Calculations on ordered Ti₀.₅Zr₀.₅O₂ [P4̄m2] with GW (G₀W₀@PBE) yield a calculated band gap of 3.80 eV. Experiment gives Ti0.5Zr0.5O2 (alloy, Pbcn) a band gap of 3.65 eV (diffuse reflectance at room temperature).

Calculations on ordered Zn₀.₅Hg₀.₅Se₀.₅Te₀.₅ [P3m1] with r2SCAN yield a calculated band gap of 0.00 eV.

Calculations on a sheet of Ge2SeTe (-1% uniaxial strain in its plane, at right angles to a shortest lattice vector) with PBE0@PBE yield a calculated band gap of 1.60 eV.

With RPBE, we obtain for ordered Cd₀.₇₅Zn₀.₂₅Se [Cm] (+2% equibiaxial strain in (010)) a calculated band gap of 0.70 eV.

With HSE06, we obtain for ordered AlSb₀.₇₅As₀.₂₅ [Amm2] (-0.8% equibiaxial strain in (001)) a calculated band gap of 1.03 eV.

Calculations on h-BN [P63/mmc] (+3% biaxial strain in the (0001) plane, other dimensions held) with HSE06@PBE yield a calculated band gap of 4.53 eV. Experimentally, unstrained BN (hexagonal, P63/mmc) has a band gap of 5.8 eV (direct).

With PBEsol, we obtain for HfZr3Si4 [Pmmm] a calculated band gap of 0.00 eV.

With WC, we obtain for Be1 Ga2 O4 [P2₁/m] (+1.2% equibiaxial strain in (001)) a calculated band gap of 2.54 eV.

Calculations on N5 Sc4 Y1 [C2/m] with HSE06 yield a calculated band gap of 0.97 eV.

Calculations on Sr2TiN2Br2 [I4/mmm] with GW (G₀W₀@PBE) yield a calculated band gap of 0.95 eV.

With PBE, we obtain for RuFeAl2 [P4/mmm] (at 2 GPa) a calculated band gap of 0.00 eV.

With PBEsol, we obtain for Br6 K2 Sc1 Tl1 [Fm3̄m] (at a pressure of 8 GPa) a calculated band gap of 1.66 eV.

Calculations on NaBiTi2O6 [R3] with PBEsol yield a calculated band gap of 2.66 eV. Experiment gives Na0.5Bi0.5TiO3 (alloy, R3c) an optical gap of 3.03 eV (ceramic, direct-gap Tauc plot, UV-visible Tauc plot).

With r2SCAN, we obtain for Al1 In1 N7 Sc5 [Cm] (-0.8% equibiaxial strain in (001)) a calculated band gap of 1.14 eV.

With HSE06@PBE, we obtain for ordered LiTa₀.₅Nb₀.₅O₃ [R3] (at a pressure of 3 GPa) a calculated band gap of 5.53 eV.

With HSE06, we obtain for O7 Sc1 Si2 Y1 [C2] (keeping the ScInSi₂O₇ lattice) a calculated band gap of 6.85 eV.

Calculations on MnCuInAl [P4mm] with r2SCAN yield a calculated band gap of 0.00 eV.

Calculations on Ag2 Bi1 [R3̄m] with RPBE yield a calculated band gap of 0.00 eV.

With LDA, we obtain for La2ScTl9 [P-3m1] (on the lattice of La2ScIn9) a calculated band gap of 0.00 eV.

With GW (G₀W₀@PBE), we obtain for Cl2 I1 Rb3 [P6̄m2] (keeping the K₃Cl₂I lattice) a calculated band gap of 5.85 eV.

Calculations on ordered RbAuI₂.₅Cl₀.₅ [Cm] (-1% equibiaxial strain in (100)) with HSE06@PBE yield a calculated band gap of 0.93 eV.

With LDA, we obtain for C1 N1 Ru1 W1 [Pmm2] (keeping the TaWCN lattice) a calculated band gap of 0.00 eV.

Calculations on K4PbI6 [Pbam] (+3% uniaxial strain along [001]) with PBEsol yield a calculated band gap of 2.88 eV.

Calculations on Cl2 I1 Li1 [R3̄m] (at a pressure of 4.5 GPa) with GW (G₀W₀@LDA) yield a calculated band gap of 2.90 eV.

Calculations on Ag1 Li5 O2 S1 [P4/mmm] with PBE0@PBE yield a calculated band gap of 4.30 eV.

Calculations on Mg3ZrHf2O9 [P4/mmm] with HSE06 yield a calculated band gap of 2.02 eV.

Calculations on Al1 La2 O6 Sc1 [P6̄m2] with PBEsol yield a calculated band gap of 3.23 eV.

Calculations on Ba2 O6 P1 Sb1 [Fm3̄m] with PBE yield a calculated band gap of 1.90 eV.

Calculations on O5 Se1 Sn1 [Pnma] with r2SCAN yield a calculated band gap of 0.50 eV.

Calculations on wurtzite magnesium selenide [P6₃mc] with GW (G₀W₀@PBE) yield a calculated band gap of 4.03 eV. When MgSe (zinc blende, F-43m) is measured, the band gap is 4.05 eV (300 K).

With GW (G₀W₀@PBE), we obtain for Li2 Mo1 O6 Sn1 [R3] a calculated band gap of 3.37 eV.

Calculations on Sb2Al3P4As [R3m] with PBEsol yield a calculated band gap of 0.00 eV.